DFT results

Task: estimate the r2SCAN meta-GGA result for lithium lutetium fluoride (LiLuF4) (#141).
Answer: cell volume per atom 13 Å³/atom

Task: estimate the r2SCAN+rVV10 result for BaGa2Te4 (I422).
Answer: cell volume per atom 35 Å³/atom

When MgF2 (P42/mnm) is measured, the volume is 10.87 Å³/atom (diffraction).
Task: estimate the r2SCAN meta-GGA result for magnesium fluoride (MgF2) (#87).
Answer: cell volume per atom 13 Å³/atom

Task: estimate the r2SCAN meta-GGA result for NbOSb3Sr3 (#62).
Answer: cell volume per atom 33 Å³/atom

Q: What does r2SCAN meta-GGA give for Ca2O4Ti (#61)?
A: The cell volume per atom is 12 Å³/atom.

Q: What does r2SCAN meta-GGA give for CrMn12Ni3Si26 (#1)?
A: The cell volume per atom is 12 Å³/atom.

Q: What does r2SCAN+rVV10 give for BaI6Tl4 (#128)?
A: The cell volume per atom is 40 Å³/atom.

Task: estimate the r2SCAN meta-GGA result for NaPt4In4 (R-3m).
Answer: cell volume per atom 19 Å³/atom

Q: What does r2SCAN meta-GGA give for strontium thioaluminate (SrAl2S4) (#97)?
A: The cell volume per atom is 24 Å³/atom.

Q: What does DFT (PBE) give for Ba2CdPd (#38)?
A: The cell volume per atom is 37 Å³/atom.

Q: What does r2SCAN+rVV10 give for Br7Rh3S (#156)?
A: The cell volume per atom is 24 Å³/atom.

Task: estimate the r2SCAN+rVV10 result for CuLaPbS3 (#63).
Answer: cell volume per atom 23 Å³/atom

Task: estimate the r2SCAN meta-GGA result for HLi2Si3Th3 (#189).
Answer: cell volume per atom 21 Å³/atom

Q: What does DFT (PBEsol) give for SrAcIn (I4mm)?
A: The cell volume per atom is 38 Å³/atom.

Q: What does r2SCAN+rVV10 give for HgIn2Se2 (P63/mmc)?
A: The cell volume per atom is 31 Å³/atom.

Task: estimate the r2SCAN+rVV10 result for scandium iodide (ScI3) (#148).
Answer: cell volume per atom 38 Å³/atom

Task: estimate the r2SCAN+rVV10 result for lithium thiocyanate (LiSCN) (#12).
Answer: cell volume per atom 15 Å³/atom

Task: estimate the r2SCAN+rVV10 result for F3O3Pb3Rb (#146).
Answer: cell volume per atom 19 Å³/atom

Q: What does r2SCAN+rVV10 give for AlPd2Ti2 (#139)?
A: The cell volume per atom is 15 Å³/atom.

Task: estimate the r2SCAN meta-GGA result for AlCa2Ge2 (#127).
Answer: cell volume per atom 22 Å³/atom

Q: What does r2SCAN meta-GGA give for AgS3SrY (#12)?
A: The cell volume per atom is 23 Å³/atom.

Q: What does r2SCAN+rVV10 give for BrCsI (#139)?
A: The cell volume per atom is 47 Å³/atom.

Q: What does r2SCAN+D4 give for BiFO3Te (#14)?
A: The cell volume per atom is 15 Å³/atom.

Q: What does DFT (PBEsol) give for B2Rh3Sc (#189)?
A: The cell volume per atom is 12 Å³/atom.